DFT results

formula & symmetry & system & theory & average volume per atom [Å^3/atom] & measured \\
\hline
rutile IrO$_2$ & - & uniaxially strained by +1% along [110] & LDA & 10 & unstrained IrO2 (P42/mnm): volume 10.68 Å³/atom (diffraction) \\
MgIn2GeN4 & I-42m & - & HISS & 13 & - \\
Cs$_2$SrZn$_2$Se$_3$S & Cm & - & r2SCAN+rVV10 & 30 & - \\
Ni$_7$Al & I4/mmm & under biaxial strain of +1.5% in the (100) plane & r²SCAN & 11 & - \\